Task: estimate the DFT-HSE06 result for ScPbPI$_2$ (P$\bar{6}$m2).
Answer: calculated smallest direct gap 1.553 eV

In the lab, Ba2BiTaO6 (R-3) shows a band gap of 3.2 eV (film, 40 nm, optical absorption).
Q: What does HSE06@PBE give for cubic Ba$_2$BiTaO$_6$?
A: The calculated smallest direct gap is 3.850 eV.

Task: estimate the HSE06@PBE result for AsNbO$_4$ (Pna2$_1$) (uniaxial strain ∥ [001]: +2.4%).
Answer: calculated smallest direct gap 4.517 eV

Q: What does PBE+D3(BJ) give for CdCaH$_2$F$_2$ (Cmmm)?
A: The calculated smallest direct gap is 3.603 eV.